rVV10 run on triclinic C13H16Ru (P-1, triclinic), at p = 6 GPa finished: volume per atom = 6.9 Å³/atom [lab value: C13H16Ru (P-1) at ambient pressure: volume = 8.54 Å³/atom (100 K, diffraction)]
HSE06 hybrid DFT run on B2PAs (I-42d) finished: Debye temperature from elastic wave velocities = 856.8 K
DFT (PBEsol) run on cubic PtCo2 (Fd-3m, cubic) finished: mean density of states in a window of roughly ±0.2 eV centred on EF = 1.408 states/eV per atom, spin polarization P close to the Fermi level = -82.92 %, G_VRH = 82.84 GPa, VRH-averaged elastic modulus E = 223.6 GPa, C11 = 334.6 GPa, C12 = 203.9 GPa
WC run on Ag3In2 (C2/m) finished: mean density of states in a window of roughly ±0.2 eV centred on EF = 0.289 states/eV per atom
DFT (PBEsol) run on tetragonal NaCuPS4 (I-4, tetragonal) finished: formation energy per atom = -0.44 eV/atom
DFT (PBEsol) run on IrNi12Ga3 (P4/mmm) finished: calculated band gap = 0.00 eV
DFT-LDA run on tetragonal Co2NiPd (P4/nmm, tetragonal) finished: mean density of states in a window of roughly ±0.2 eV centred on EF = 1.088 states/eV per atom, spin polarization P close to the Fermi level = -66.09 %, G_VRH = 111.1 GPa, VRH-averaged elastic modulus E = 290.1 GPa, C11 = 432.2 GPa, C12 = 115.2 GPa
M06-SX run on rhombohedral Pd3WSe5 (R3, rhombohedral) finished: calculated band gap = 0.00 eV
r²SCAN+D3(BJ) run on hexagonal SiS2 (P63/mmc, hexagonal) finished: formation energy per atom = -0.24 eV/atom [lab value: SiS2 (Ibam): formation enthalpy = -250.6 kJ/mol (298 K)]
MACE-MPA-0 (machine-learned potential) run on cubic NbMnFeGa (P-43m, cubic) finished: polycrystalline longitudinal sound velocity = 6.078 km/s, aggregate shear-wave velocity VS = 3.324 km/s, Debye temperature from elastic wave velocities = 461.4 K
HSE06 hybrid DFT run on tetragonal Rb2SI4 (I4/mmm, tetragonal) finished: calculated Eg^dir = 2.674 eV, G_VRH = 4.18 GPa, VRH-averaged elastic modulus E = 10.57 GPa, C11 = 14.40 GPa, C12 = 3.57 GPa, C13 = 4.43 GPa
PET-OMat-S (machine-learned potential) run on tetragonal PtS (P42/m, tetragonal), [100], [001] shear strain component = +2.25% finished: energy relative to the unstrained structure = 1.352 meV/atom, shear stress = 1.105 GPa
WC run on MgCdSe2 (Amm2), +1% biaxial strain in the (100) plane, other dimensions held finished: calculated Eg^dir = 1.238 eV
HSE06 hybrid DFT run on monoclinic HfZr2PdNi3P4 (Pm, monoclinic) (remark: doubtful: it includes the strain energy of another functional's geometry) finished: formation energy per atom = -1.12 eV/atom
PET-OMat-S (machine-learned potential) run on orthorhombic Y4Sb3Se (Pmm2, orthorhombic) finished: G_VRH = 35.65 GPa, VRH-averaged elastic modulus E = 88.81 GPa, isotropic Poisson ratio (VRH) = 0.246, polycrystalline longitudinal sound velocity = 4.325 km/s, aggregate shear-wave velocity VS = 2.511 km/s, Debye temperature from elastic wave velocities = 268.9 K
SevenNet-l3i5 (machine-learned potential) run on cubic Sc4NO3 (Pm-3m, cubic) finished: polycrystalline longitudinal sound velocity = 8.167 km/s, aggregate shear-wave velocity VS = 4.342 km/s, Debye temperature from elastic wave velocities = 644.7 K